First-principles data

Q: What does r²SCAN+rVV10 give for PbSiO3 in C2/c?
A: The shear modulus is 34 GPa and the Young's modulus is 89 GPa.
In the lab, PbSiO3 (amorphous) shows a Young's modulus of 44.08 GPa.

Task: estimate the r²SCAN+rVV10 result for Gd2IrTe in Pnma.
Answer: shear modulus 34 GPa and Young's modulus 90 GPa

Q: What does r²SCAN+D4 give for Bi2OS2 in P4/nmm?
A: The shear modulus is 29 GPa and the Young's modulus is 76 GPa.

Q: What does DFT (r2SCAN) give for GaHfTe in P4/nmm?
A: The shear modulus is 58 GPa and the Young's modulus is 144 GPa.

Task: estimate the DFT (r2SCAN) result for Ag5Cl in P-3m1.
Answer: shear modulus 20 GPa and Young's modulus 55 GPa

Task: estimate the DFT (r2SCAN) result for CoNi3Pt2 in P2/m.
Answer: shear modulus 98 GPa and Young's modulus 255 GPa

Task: estimate the DFT (r2SCAN) result for NbRh5 in Cmmm.
Answer: shear modulus 147 GPa and Young's modulus 374 GPa

Task: estimate the DFT (r2SCAN) result for Sr2LaVO3N2 in P21/c.
Answer: shear modulus 58 GPa and Young's modulus 142 GPa

Task: estimate the r²SCAN+rVV10 result for Mg5Al2Te4Se4 in I-4m2.
Answer: shear modulus 15 GPa and Young's modulus 40 GPa

Q: What does r²SCAN+rVV10 give for BaHg3ZnTe5 in P212121?
A: The shear modulus is 14 GPa and the Young's modulus is 36 GPa.

Q: What does r²SCAN+U give for PtTi15O32 in I-4m2?
A: The shear modulus is 63 GPa and the Young's modulus is 171 GPa.

Q: What does DFT (r2SCAN) give for Sc6Sn2O in P-3m1?
A: The shear modulus is 49 GPa and the Young's modulus is 124 GPa.

Task: estimate the DFT (r2SCAN) result for Ba3Ta2VO9 in P-3m1.
Answer: shear modulus 99 GPa and Young's modulus 244 GPa

Q: What does r²SCAN+rVV10 give for GaTaW8Se3S15 in P-3m1?
A: The shear modulus is 35 GPa and the Young's modulus is 85 GPa.

Task: estimate the DFT (r2SCAN) result for Ni3In2Sb in P-3m1.
Answer: shear modulus 54 GPa and Young's modulus 141 GPa

Task: estimate the r²SCAN+rVV10 result for KTmZrSe4 in Pnma.
Answer: shear modulus 28 GPa and Young's modulus 72 GPa

Task: estimate the r²SCAN+D4 result for HfSiTe in P-3m1.
Answer: shear modulus 18 GPa and Young's modulus 48 GPa

Task: estimate the DFT (r2SCAN) result for CaZnWO5 in C2/m.
Answer: shear modulus 22 GPa and Young's modulus 56 GPa

Task: estimate the DFT (r2SCAN) result for W2Pt2C in P-3m1.
Answer: shear modulus 76 GPa and Young's modulus 209 GPa

Q: What does DFT (r2SCAN) give for Sn4B2O11 in P2?
A: The shear modulus is 67 GPa and the Young's modulus is 177 GPa.

Task: estimate the DFT (r2SCAN) result for Hf3Al3N in Fd-3m.
Answer: shear modulus 100 GPa and Young's modulus 247 GPa

Task: estimate the DFT (r2SCAN) result for Rb2PdTeO5 in Cmcm.
Answer: shear modulus 29 GPa and Young's modulus 78 GPa

Task: estimate the DFT (r2SCAN) result for BeAl2O4 in Imma.
Answer: shear modulus 154 GPa and Young's modulus 375 GPa
In experiments on BeAl2O4 (Pnma), the shear modulus is 160 GPa (single crystal, aggregate average of measured single-crystal elastic constants). In experiments on BeAl2O4 (alexandrite, Pnma), the Young's modulus is 451 GPa.

Task: estimate the r²SCAN+rVV10 result for Zn2Al in P-3m1.
Answer: shear modulus 33 GPa and Young's modulus 88 GPa

Q: What does r²SCAN+rVV10 give for ScTe4 in P4/mcc?
A: The shear modulus is 21 GPa and the Young's modulus is 51 GPa.

Q: What does DFT (r2SCAN) give for ScInS3 in Pnma?
A: The shear modulus is 14 GPa and the Young's modulus is 36 GPa.

Task: estimate the DFT (r2SCAN) result for Ni3GaB2 in C2/m.
Answer: shear modulus 89 GPa and Young's modulus 236 GPa

Task: estimate the r²SCAN+rVV10 result for Sc33As8S32 in C2/m.
Answer: shear modulus 42 GPa and Young's modulus 103 GPa

Task: estimate the DFT (r2SCAN) result for Mg31Zn8RuO40 in P4/m.
Answer: shear modulus 120 GPa and Young's modulus 292 GPa

Task: estimate the DFT (r2SCAN) result for CsSc3Ir11Sb2 in P4/mmm.
Answer: shear modulus 58 GPa and Young's modulus 146 GPa

Q: What does DFT (r2SCAN) give for NaMgP in P4/nmm?
A: The shear modulus is 25 GPa and the Young's modulus is 62 GPa.

Q: What does DFT (r2SCAN) give for Ba27O26(O2) in I4/mmm?
A: The shear modulus is 37 GPa and the Young's modulus is 95 GPa.